We ran PET-OMAD-S (machine-learned potential) on MgZn2SSe2 (I-4m2) (remark: without LO-TO splitting) and found that its highest Γ-point phonon frequency is 334 cm^-1. We ran HSE06 on ScGaAl2N4 (Cmmm) (uniaxially strained by +0.75% along [100]) (remark: without LO-TO splitting) and found that its highest Γ-point phonon frequency is 770 cm^-1. When Pb2ZnO2I2 (C2/m) (constrained to the Pb2CdO2I2 lattice) is calculated with rVV10 (remark: without LO-TO splitting), the highest Γ-point phonon frequency is 433 cm^-1. When NiCuTe (F-43m) is calculated with LDA (remark: without LO-TO splitting), the highest Γ-point phonon frequency is 233 cm^-1. We ran MACE-MPA-0 (machine-learned potential) on LaNi2B2 (C2/c) (remark: without LO-TO splitting) and found that its highest Γ-point phonon frequency is 626 cm^-1. When CaZnOSe (P6_3mc) is calculated with HSE06 (remark: without LO-TO splitting), the highest Γ-point phonon frequency is 607 cm^-1. We ran MACE-MPA-0 (machine-learned potential) on Sn2AsTe (R-3m) (remark: without LO-TO splitting) and found that its highest Γ-point phonon frequency is 127 cm^-1. We ran r2SCAN on half-Heusler ScPdSb (F-43m) (remark: without LO-TO splitting) and found that its highest Γ-point phonon frequency is 214 cm^-1. When CsRbZn2Sb2 (P-3m1) is calculated with PBEsol (remark: without LO-TO splitting), the highest Γ-point phonon frequency is 202 cm^-1. We ran PET-OMat-S (machine-learned potential) on Ta2Au (Fmmm) (on the lattice of Ta2Pd) (remark: without LO-TO splitting) and found that its highest Γ-point phonon frequency is 182 cm^-1. We ran r2SCAN on PbZn2CdSe2Te2 (Cm) (remark: doubtful: this method may have relaxed the cell to another structure than the given one; without LO-TO splitting) and found that its highest Γ-point phonon frequency is 224 cm^-1. When Lu2CoNi3 (R-3m) is calculated with r2SCAN (remark: without LO-TO splitting), the highest Γ-point phonon frequency is 283 cm^-1. We ran HSE06 on Na2YKI5Br (P1) (constrained to the Na2YAgI5Br lattice) (remark: without LO-TO splitting) and found that its highest Γ-point phonon frequency is 187 cm^-1. We ran PBEsol on CdHgZn3S5 (R3m) (remark: without LO-TO splitting) and found that its highest Γ-point phonon frequency is 338 cm^-1. We ran PET-OMAD-S (machine-learned potential) on PdF2-type MgF2 (remark: without LO-TO splitting) and found that its highest Γ-point phonon frequency is 452 cm^-1. Experimentally, MgF2 (P42/mnm) has a highest zone-centre phonon of 515 cm⁻¹ (polarized Raman scattering at room temperature). We ran PBEsol on Cs4TlF5 (I4) (remark: without LO-TO splitting) and found that its highest Γ-point phonon frequency is 211 cm^-1. When Au3Ag2Sn (R32) is calculated with HSE06 (remark: without LO-TO splitting), the highest Γ-point phonon frequency is 141 cm^-1. When KAlSe2 (I4/mcm) is calculated with PBEsol (remark: without LO-TO splitting), the highest Γ-point phonon frequency is 398 cm^-1. We ran HSE06 on Ti2VC3 (Immm) (remark: without LO-TO splitting) and found that its highest Γ-point phonon frequency is 720 cm^-1. When Pb2Hg4Se3S3 (P1) is calculated with PET-OMAD-S (machine-learned potential) (remark: without LO-TO splitting), the highest Γ-point phonon frequency is 265 cm^-1. When BaAu2Ga2 (I4/mmm) (uniaxially strained by +0.75% along [001]) is calculated with PBEsol (remark: without LO-TO splitting), the highest Γ-point phonon frequency is 165 cm^-1. When Fe3GaAl2 (P4/mmm) ((001) biaxial strain, ε = -1.2%) is calculated with PET-OMat-S (machine-learned potential) (remark: without LO-TO splitting), the highest Γ-point phonon frequency is 334 cm^-1. When Cr4Ga (I4/m) is calculated with HSE06 (remark: without LO-TO splitting), the highest Γ-point phonon frequency is 358 cm^-1. When Hf2Ti2O (P-3m1) (constrained to the Hf2Zr2O lattice) is calculated with r2SCAN (remark: without LO-TO splitting), the highest Γ-point phonon frequency is 361 cm^-1. When Cd2ZnSeTe2 (I-4m2) (shear strain of +2.4% between the [001] and [100] directions) is calculated with PET-OMat-S+D3(BJ) (machine-learned potential) (remark: without LO-TO splitting), the highest Γ-point phonon frequency is 188 cm^-1. We ran HSE06 on BaNi2Si2N (I4/mmm) (remark: without LO-TO splitting) and found that its highest Γ-point phonon frequency is 915 cm^-1. When Sr2Li2AsPO8 (Amm2) is calculated with PBEsol (remark: without LO-TO splitting), the highest Γ-point phonon frequency is 1039 cm^-1. We ran HSE06 on Zr2WIn (P4/mmm) (remark: without LO-TO splitting) and found that its highest Γ-point phonon frequency is 228 cm^-1. When InGa5P5Sb (P3m1) ((0001) biaxial strain, ε = +2.4%) is calculated with GFN1-xTB (tight binding) (remark: without LO-TO splitting), the highest Γ-point phonon frequency is 354 cm^-1. We ran SevenNet-0 (machine-learned potential) on MgCdHg4Te6 (P3m1) (remark: without LO-TO splitting) and found that its highest Γ-point phonon frequency is 235 cm^-1. When MgO2 (Pa-3) (+1.5% uniaxial strain along [001]) is calculated with HSE06 (remark: without LO-TO splitting), the highest Γ-point phonon frequency is 977 cm^-1. When Ge6S5Se (C2/m) is calculated with r2SCAN (remark: without LO-TO splitting), the highest Γ-point phonon frequency is 231 cm^-1.